At the PBE level, Ni (Fm-3m) shows a net magnetic moment μ of 0.64 Bohr magnetons per atom. Experiment gives Ni (Fm-3m) a saturation moment per atom of 0.6 μB (bulk).
According to WC, L10 FePd (FM state) has a net magnetic moment μ of 1.62 Bohr magnetons per atom. As measured, Fe0.5Pd0.5 (alloy, Fm-3m) has a saturation moment per atom of 1.586 μB.
At the PBEsol level, a sheet of NiO shows a net magnetic moment μ of 0.53 Bohr magnetons per atom.
According to PBE, MnFe2CoNi2 (#10) (remark: doubtful) has a net magnetic moment μ of 1.96 Bohr magnetons per atom.
At the PBE+D3(BJ) level, ordered VS1.5Se0.5 (#187) (-1.5% isotropic strain within the (0001) plane) shows a net magnetic moment μ of 0.25 Bohr magnetons per atom.
At the PBE+U level, Fe2TiO5 (#63) shows a net magnetic moment μ of 0.00 Bohr magnetons per atom.
According to PBEsol, La2RuAlO6 (#123) (under 4 GPa pressure) (remark: doubtful) has a net magnetic moment μ of 0.05 Bohr magnetons per atom.
According to PBE+D3(BJ), ordered TiCl1.5I1.5 (#6) has a net magnetic moment μ of 0.03 Bohr magnetons per atom.
At the PBE level, MnSe (#36) shows a net magnetic moment μ of 0.00 Bohr magnetons per atom.
According to HSE06, Li2FeCoO4 (#166) (remark: doubtful: the cells may be in different spin or electronic states, so their differences needn't come from the stated change) has a net magnetic moment μ of 0.12 Bohr magnetons per atom.
At the PBEsol level, Na2CoNiO4 (#164) (+1.6% isotropic strain within the (0001) plane) shows a net magnetic moment μ of 0.13 Bohr magnetons per atom.
According to AM05, KLaRu2O6 (#123) (+2.4% shear, axes [110] and [001]) (remark: doubtful) has a net magnetic moment μ of 0.00 Bohr magnetons per atom.
At the r2SCAN level, K3MoI6 (#225) shows a net magnetic moment μ of 0.30 Bohr magnetons per atom.
According to LDA, NiAs-type CrAs (#194) has a net magnetic moment μ of 1.13 Bohr magnetons per atom. Measurements on CrAs (zincblende, F-43m) find a saturation moment per atom of 1.5 μB (film, 300 K, epitaxial on GaAs(001), field in plane, SQUID magnetometry).
At the PBEsol level, Ni4SiPd3 (#6) (AFM, alternating (010) planes) (remark: doubtful) shows a net magnetic moment μ of 0.00 Bohr magnetons per atom.
According to RPBE, WVO4 (P2/m) has a net magnetic moment μ of 0.00 Bohr magnetons per atom.
According to PBEsol, CoPt3Ni2Cu6 (#25) (-2.4% isotropic strain within the (100) plane) has a net magnetic moment μ of 0.15 Bohr magnetons per atom.
According to PBE+D3(BJ), CdSn3Cu2O6 (#99) (-2.25% biaxial strain parallel to (001), zero out-of-plane strain) has a net magnetic moment μ of 0.02 Bohr magnetons per atom.
According to LDA+U, NaCoF4 (#65) has a net magnetic moment μ of 0.67 Bohr magnetons per atom.
According to SCAN, Pb2TiVO6 (#123) has a net magnetic moment μ of 0.10 Bohr magnetons per atom.
According to PBE, Ti3Ru2Al3 (#25) (under uniaxial strain of +1.6% in the [100] direction, other dimensions fixed) has a net magnetic moment μ of 0.09 Bohr magnetons per atom.
According to PBEsol, MnFe3 (P4/mmm) has a net magnetic moment μ of 1.79 Bohr magnetons per atom.
According to optB86b-vdW, Ba2TiRuO6 (Fm-3m) has a net magnetic moment μ of 0.20 Bohr magnetons per atom.
At the WC level, Mn6AlGaC2 (#123) (with the lattice vectors of Mn6InGaC2) shows a net magnetic moment μ of 0.97 Bohr magnetons per atom.